Computed values

Cd4HgS5 [Imm2], (010) surface, 10.3 Å film / hybrid DFT (HSE06) / surface formation energy: 0.4 J m⁻²
WSSe [Pm] / HSE06+D3(BJ) / computed lowest direct bandgap: 1.984 eV / harmonic mean of the directional hole effective masses: 0.691 m_e [observed: WSSe (alloy, P63/mmc): optical gap = 1.77 eV (1 layer, micro-photoluminescence peak)]
NiCo<sub>8</sub>Fe<sub>2</sub>Mn [Cmm2] / DFT (PBEsol) (remark: doubtful) / DOS near E<sub>F</sub> (about ±0.4 eV): 1.240 states/eV per atom / DOS spin polarization near E<sub>F</sub>: -36.04 % / G<sub>H</sub>: 111.0 GPa / Young's modulus (Voigt–Reuss–Hill average): 283.3 GPa / largest on-site spin moment: 2.463 μB / Poisson's ratio ν<sub>H</sub> in the Hill approximation: 0.276
In<sub>2</sub>Li<sub>2</sub>STe<sub>3</sub> [C2], Sb<sub>Te</sub> center (site 1 of 2), 1 of 12 replaced / DFT (r2SCAN) / ΔE<sub>sub</sub>: 1.6 eV
Nb<sub>2</sub>Se<sub>3</sub>, Ta<sub>Nb</sub> center (site 1 of 2) in a sheet, 1 of 14 replaced / hybrid DFT (HSE06) (remark: doubtful: the cells may differ in a second way, such as a distortion that only some of them made, so their differences needn't come from the stated change) / E<sub>vac</sub> − E<sub>F</sub>: 5.2 eV
Y<sub>6</sub>PAs<sub>5</sub> [C2/m] / DFT (PBEsol) / DOS near E<sub>F</sub> (about ±0.4 eV): 0.118 states/eV per atom
MgSn7O8 [Amm2] / rev-vdW-DF2 / volume: 18 Å3/atom
Mo<sub>3</sub>Cr<sub>3</sub>Ge<sub>2</sub> [R32] / DFT (PBEsol) / volume: 13 Å3/atom
ScHf6N8 [Fm-3m], neutral B interstitial, 60-atom cell / r2SCAN+SOC (remark: doubtful) / DOS near E<sub>F</sub> (about ±0.4 eV): 0.172 states/eV per atom
Sn<sub>3</sub>Nb<sub>2</sub> [Cmce], (001) slab, 10.6 Å slab / WC / E<sub>vac</sub> − E<sub>F</sub>: 4.1 eV
Zn<sub>5</sub>Cu<sub>4</sub>Ba<sub>2</sub> [C2/m] / GAM / computed E<sub>gap</sub>: 0.0 eV
Pb3Sn3Se2Te4 [Cm], In substituting for Pb (site 1 of 3), 1 in 9 / r2SCAN+rVV10 / computed largest E<sub>g</sub> near the Fermi energy: 0.279 eV / computed HOMO-LUMO energy gap ΔE<sub>HL</sub>: 0.000 eV
PbMn<sub>2</sub>Sc<sub>2</sub>Si [Imma] / DFT (r2SCAN) / formation energy: -0.4 eV atom⁻¹
V2Pt9Au [P4/mmm], neutral Au-on-V antisite, 24-atom cell / v2-sregTM / DOS near E<sub>F</sub> (about ±0.4 eV): 0.963 states/eV per atom / DOS spin polarization near E<sub>F</sub>: 4.07 % / total spin magnetic moment of the cell: 0.395 μB / largest on-site spin moment: 0.343 μB
Al<sub>2</sub>FeVMn<sub>2</sub>Ti<sub>2</sub> [P-4m2] / MACE-MPA-0 (machine-learned potential) / volume: 13 Å3/atom
InMg<sub>7</sub> [P-6m2], Sn<sub>Mg</sub> center (site 2 of 3), x_Sn = 1.59% / mBEEF / DOS near E<sub>F</sub> (about ±0.4 eV): 0.391 states/eV per atom